Calculated properties

Task: estimate the DFT (PBEsol) result for ordered YFe<sub>2</sub>Si<sub>0.5</sub>Ge<sub>1.5</sub> [Amm2].
Answer: incompressibility 145 GPa

Q: What does r2SCAN meta-GGA give for Gd<sub>2</sub>La<sub>2</sub>ON<sub>3</sub> [Pm]?
A: The wavenumber of the lowest-lying optical phonon at the Brillouin zone centre (negative if imaginary) is 92.19 cm^-1.

Task: estimate the HSE06 hybrid DFT result for TaTiNb<sub>4</sub>Si<sub>4</sub> [P4/m] (+0.5% (001) biaxial strain).
Answer: density of states within about 0.2 eV of the Fermi energy 0.403 states/eV per atom, elastic strain energy 1.095 meV/atom and half-trace of the in-plane stress tensor (compression negative) 2.084 GPa

Task: estimate the DFT (PBEsol) result for CaLaNi [I4mm].
Answer: ρ(300 K) 74.6 uOhm cm

Q: What does HSE06 hybrid DFT give for WTiSiGe3 [Cm]?
A: The calculated energy band gap is 0.00 eV.

Q: What does r2SCAN meta-GGA give for NbTa<sub>2</sub>Mo [Fm-3m] (fixed NbW<sub>2</sub>Mo cell)?
A: The density of states within about 0.2 eV of the Fermi energy is 0.979 states/eV per atom, the avg. Fermi velocity v<sub>F</sub> is 6.508 10⁵ m/s, the ħω_p (directional average) is 8.964 eV and the ρ<sub>0λ</sub> averaged over transport directions is 4.717 10⁻¹⁶ Ω m².

Measurements on Cu3SbS4 (I-42m) find a band gap of 0.74 eV (famatinite, 298 K).
Task: estimate the HSE06 hybrid DFT result for famatinite Cu3SbS4 [I-42m] (remark: doubtful).
Answer: calculated energy band gap 0.43 eV

Task: estimate the HSE06+D3(BJ) result for WTi<sub>2</sub>S<sub>2</sub>Se<sub>4</sub> [Cm].
Answer: calculated energy band gap 0.00 eV

Q: What does r2SCAN+SOC give for TaNb3Ni2 [Amm2] (-2.4% biaxial strain in the (100) plane)?
A: The V/N is 15.3 Å3/atom.

Q: What does rVV10 give for HfSeTe [P-3m1]?
A: The V/N is 28.4 Å3/atom.

Q: What does r2SCAN meta-GGA give for CaAg<sub>2</sub>In [Fm-3m]?
A: The D<sub>calc</sub> is 7.166 g/cm^3, the mean NN distance is 3.033 Å, the lattice parameter a is 7.004 Å and the ⟨d⟩ from the In site to its 6 NNs is 3.033 Å.

Q: What does r2SCAN meta-GGA give for Ba<sub>2</sub>SrSb<sub>2</sub> [P-3m1]?
A: The D<sub>calc</sub> is 4.673 g/cm^3, the mean NN distance is 3.475 Å, the lattice parameter a is 5.797 Å, the unit cell dimension c is 7.397 Å and the ⟨d⟩ from the Sb site to its 8 NNs is 3.587 Å.

Q: What does PET-MAD-S 1.6 (machine-learned potential) give for Ra<sub>3</sub>Sr<sub>3</sub>Te<sub>2</sub>O<sub>4</sub> [P-1]?
A: The wavenumber of the lowest-lying optical phonon at the Brillouin zone centre (negative if imaginary) is 20.02 cm^-1.

Task: estimate the r2SCAN meta-GGA result for Y2ScInN4 [Cmmm].
Answer: V/N 13.4 Å3/atom

Q: What does r2SCAN meta-GGA give for ordered LaCu<sub>2</sub>Zn<sub>0.5</sub>Hg<sub>1.5</sub> [C222]?
A: The heat of formation is -0.23 eV per atom.

Q: What does PET-OMat-S (machine-learned potential) give for Au<sub>2</sub>Cd<sub>3</sub> [P-3m1]?
A: The incompressibility is 69 GPa.

Q: What does SOGGA11 give for Sr<sub>2</sub>CaIn<sub>3</sub>Bi<sub>6</sub> [C2/m]?
A: The heat of formation is -0.47 eV per atom.

Q: What does r2SCAN meta-GGA give for SrMgSe<sub>4</sub> [I222]?
A: The wavenumber of the lowest-lying optical phonon at the Brillouin zone centre (negative if imaginary) is 70.88 cm^-1, the average high-frequency dielectric constant is 6.715 and the long-wavelength index of refraction (isotropic average) is 2.591.

Task: estimate the DFT (PBEsol) result for wolframite-type scandium orthotantalate [P2/c] (uniaxial strain ∥ [100]: +1%).
Answer: V/N 11.6 Å3/atom

Experimentally, TaPd2 (Immm) has a volume of 15.36 Å³/atom (diffraction).
Q: What does r2SCAN meta-GGA give for TaPd<sub>2</sub> [Immm]?
A: The V/N is 15.5 Å3/atom.

Q: What does WC give for MoCuAl<sub>2</sub> [P4/mmm]?
A: The magnetization M is 0.08 μB per atom.

Q: What does PET-OMAD-S (machine-learned potential) give for NaMgTeI [P3m1]?
A: The wavenumber of the lowest-lying optical phonon at the Brillouin zone centre (negative if imaginary) is 39.44 cm^-1, the lattice thermal conductivity (κ<sub>xx</sub> + κ<sub>yy</sub> + κ<sub>zz</sub>)/3 at room temperature is 0.946 W/m-K, the κ<sub>ph</sub>(300 K) perpendicular to the c axis is 1.017 W/m-K, the κ<sub>L</sub>,c(300 K) is 0.805 W/m-K and the mean κ<sub>lat</sub> of the monoisotopic crystal at room temperature is 0.955 W/m-K.

Q: What does r2SCAN meta-GGA give for NbMoRh<sub>2</sub>Pt<sub>2</sub>Zn<sub>2</sub> [C222]?
A: The calculated energy band gap is 0.00 eV.

Q: What does EV93 give for Ag<sub>2</sub>BiGaSe<sub>4</sub> [I-4]?
A: The average high-frequency dielectric constant is 8.144 and the long-wavelength index of refraction (isotropic average) is 2.854.